Computed values

| Compound | Symmetry | System | measured | Theory | Remark | Result |
|---|---|---|---|---|---|---|
| ZnMgO2 | P3m1, no. 156 | - | Mg0.5Zn0.5O (alloy): band gap 4.5 eV (film) | r2SCAN | - | computed energy band gap 2.11 eV |
| Sc2SeS2 | Fdd2 | - | - | HSE06 | doubtful: it includes the strain energy of another functional's geometry | enthalpy of mixing ΔH_mix from the Fddd end members Sc2S3 and Sc2Se3 7.812 meV atom⁻¹ |
| rock-salt ZrN | Fm-3m | - | volume 11.99 Å³/atom (diffraction) | PET-MAD-S 1.6 (machine-learned potential) | - | cell volume per atom 12.2 Å³ per atom |
| Cu2RhTi | I4/mmm, no. 139 | - | - | MACE-MPA-0 (machine-learned potential) | - | cell volume per atom 13.4 Å³ per atom |
| GaCl | Cmcm, no. 63 | - | - | LDA | doubtful: it relaxed to a cell whose proportions differ from the given one's by over 8% | computed energy band gap 0.33 eV |
| CuAuCs4As2 | C2/m, no. 12 | +1.5% [100] uniaxial strain | - | PBEsol | - | cell volume per atom 34.0 Å³ per atom |
| Ca3Se2Te | P-3m1, no. 164 | - | - | r2SCAN | without LO-TO splitting | highest-frequency Γ mode without LO–TO splitting 248 cm-1 |
| RhAgCs2H6 | P-3m1, no. 164 | - | - | PET-OMAD-S (machine-learned potential) | - | modulus of rigidity (Hill average) 9.80 GPa; aggregate Young's modulus Y (VRH) 25.57 GPa; C11 30.17 GPa; C12 12.65 GPa; C13 2.97 GPa; C33 123.8 GPa |
| Ag2ZnPt | P-6m2, no. 187 | - | - | r2SCAN | - | theoretical density 12.54 g/cc; mean distance to the closest neighbouring atom 2.762 Å; cell length a 2.818 Å; c 9.171 Å; mean bond length between the Zn site and its 12 nearest neighbours 2.781 Å |
| GaIn2As2Sb | P-3m1, no. 164 | - | - | PET-MAD-S 1.6 (machine-learned potential) | - | modulus of rigidity (Hill average) 19.54 GPa; aggregate Young's modulus Y (VRH) 53.04 GPa; C11 83.59 GPa; C12 54.84 GPa; C13 47.40 GPa; C33 90.89 GPa |
| weberite-type TaLa3O7 | Cmcm, no. 63 | +0.5% [100] uniaxial strain | - | PET-OMat-S (machine-learned potential) | - | cell volume per atom 15.3 Å³ per atom |
| Mg3TiRh4 | P4/mmm | - | - | PET-OMat-S (machine-learned potential) | - | wavenumber of the lowest-lying optical phonon at the Brillouin zone centre (negative if imaginary) 114.6 cm-1 |
| SnAgAuBaGe | C2, no. 5 | - | - | optB86b-vdW | - | ΔE_f -0.50 eV/atom |
| MnRb2Cl4Br2 | I4/mmm, no. 139 | - | - | rSCAN | - | electron effective mass 0.84 m_0 |
| Nb2Cd3O8 | C2/m, no. 12 | - | - | r2SCAN | without LO-TO splitting | highest-frequency Γ mode without LO–TO splitting 837 cm-1 |
| InWO4 | P2_1/c, no. 14 | -3.6% [100] uniaxial strain | - | rev-vdW-DF2 | - | electronic density of states near the Fermi level (within about 0.4 eV) 0.404 states/eV per atom |